GGA-PBE run on Zn₃As₂ in P4₂/nmc, in the Zn₃P₂ lattice finished: mean distance to the nearest neighbour = 2.411 Å, mean distance from the As site to its first shell of neighbours = 2.460 Å
MACE-MPA-0 (machine-learned potential) run on K₂GeAs₂ in Ibam, +1% (001) biaxial strain finished: volume = 32 Å³/atom [lab value: unstrained K2GeAs2 (Ibam): volume = 30.58 Å³/atom (diffraction)]